Simulation summary

Compound  Symmetry  Case  Functional  Remark  Result  measured
(110)-oriented zinc blende Sn0.5Ge0.5 surface  -  8.6 Å film, hydrogen-capped  PBE  -  E_vac − E_VBM 4.53 eV  -
NbMo3S8  P-6m2  neutral H interstitial, 36-atom cell  PBE+D3(BJ)  -  displacement d_max of the most displaced host atom 0.092 angstrom  -
(001)-oriented HfO4V surface  P2_1/c  15.3 Å film  r2SCAN  -  E_vac − E_VBM 4.47 eV  -
ordered ScAl0.5Ga0.5O3  R3  -  MACE-MPA-0+D3(BJ) (machine-learned potential)  -  bulk modulus K 183 GPa  -
CaMg2As2  P-3m1  -  PBE0@PBE  -  computed largest gap near E_F 2.639 eV; computed energy separation between the highest filled and lowest empty states 2.639 eV  -
(001)-oriented F2V surface  P4_2/mnm  6.6 Å film  PBE  -  maximum local spin moment 2.641 Bohr magnetons  -
ordered Bi2Se1.5Te1.5  Cm  substitutional Ge impurity at the Bi site (site 3 of 4), 1 in 12  LDA  doubtful: the moment doesn't fit the electron count, so bands are partly filled on this k-mesh  total spin moment per cell 0.526 Bohr magnetons; maximum local spin moment 0.079 Bohr magnetons  -
cobalt blue (Al2CoO4)  -  neutral O vacancy defect, 56-atom cell, from the pure elements  PBEsol  -  defect formation enthalpy ΔH_f 5.87 eV  -
(100)-oriented As2MoNb surface  Imm2  10.0 Å film  LDA  -  mean nearest-neighbor separation 2.511 angstrom; film thickness t from the outermost nuclear positions 8.766 angstrom; closest atom–atom distance 2.463 angstrom  -
FeLiO2  I4_1/amd  substitutional Zn impurity at the Fe site, 1 in 8  PBEsol  -  substitution energy E_sub -0.46 eV  -
Cl3PSc2  P4/mmm  -  PBE  -  computed band gap 0.00 eV  -
(110)-oriented thortveitite-type As2Mg2O7 surface  C2/m  15.5 Å film  PBE  doubtful: the cells may differ in a second way, such as a distortion that only some of them made, so their differences needn't come from the stated change  E_surf 0.42 J/m^2  -
(010)-oriented ordered In0.2Ga0.4Al0.4As surface  Imm2  6.1 Å film  TPSS  -  E_vac − E_VBM 5.02 eV  -
AlCHfTa  P-3m1  -  r2SCAN  -  a 3.169 angstrom; c lattice constant 14.11 angstrom  -
ordered In0.8Ga0.2P0.6As0.4  R3m  -  PBEsol  without LO-TO splitting  highest phonon wavenumber at q = 0 (without LO–TO splitting) 327 1/cm  -
ordered K0.5Na0.5AuS  Amm2  -  MACE-MPA-0 (machine-learned potential)  doubtful: it relaxed to a cell whose proportions differ from the given one's by over 8%  average volume per atom 28.6 Å³/atom  -
(11-20)-oriented AuPd surface  R-3m  9.9 Å film  PBEsol  -  electron work function 5.14 eV  -
(010)-oriented Ge2O8SiZr surface  Cmmm  9.6 Å film  PBEsol  -  E_surf 1.10 J/m^2  -
(010)-oriented NiPtSi2 surface  Pmc2_1  17.2 Å film  r2SCAN  -  electron work function 4.71 eV  -
β-Ga2O3  C2/m  (100) surface, 17.9 Å film  PBEsol  -  E_vac − E_VBM 7.08 eV  -
Zn4SnSiO8  F-43m  P substituting for O (1-fold site), 1 in 32  HSE06  -  total spin moment per cell 1 Bohr magnetons; maximum local spin moment 0.314 Bohr magnetons  -
F2Zn  P6_222  -  r2SCAN  -  average volume per atom 22.6 Å³/atom  F2Zn (P42/mnm): volume 11.56 Å³/atom (293 K, diffraction)
ordered MgGe0.5Si0.5O3  R3  neutral Ge on the Mg site (site 1 of 2), 40-atom cell, from the pure elements  MACE-MPA-0 (machine-learned potential)  -  defect formation enthalpy ΔH_f 5.21 eV  -
ordered HfSnS3.5Se0.5  Cm  neutral S vacancy defect (site 4 of 5), 24-atom cell, from the pure elements  LAK  doubtful: it includes the strain energy of another functional's geometry  defect formation enthalpy ΔH_f 2.10 eV  -
Y2Sc2InN5  I4mm  (110) surface, 4.7 Å film  PBE  -  E_vac − E_VBM 2.91 eV  -
(100)-oriented marcasite-type FeSe2 surface  -  21.2 Å film  SCAN  doubtful: it includes the strain energy of another functional's geometry  E_surf 1.79 J/m^2  -
SnPtSe4  P2/m  -  r2SCAN+SOC  doubtful: it includes the strain energy of another functional's geometry  enthalpy of formation -0.41 eV per atom  -
(010)-oriented O3PbSn2 surface  P2_1/m  7.9 Å film  HSE06@PBE  -  computed band gap 1.55 eV  -
BiSbSe2Te  P2/m  sheet, 2 layers  PBE+D3(BJ)  -  cleaving energy 0.41 J/m^2  -
ordered Si2.5Ge1.5C  Cm  -  MACE-MPA-0 (machine-learned potential)  -  enthalpy of formation 0.22 eV per atom  -
ordered In0.5Ga0.5AlO3  R3  -  LDA  doubtful: it includes the strain energy of another functional's geometry  mixing energy relative to InAlO3 and GaAlO3 in the R32 structure 4.004 meV atom⁻¹  -
(10-10)-oriented wurtzite AlP surface  -  16.8 Å film  HSE06  -  E_vac − E_VBM 6.14 eV  -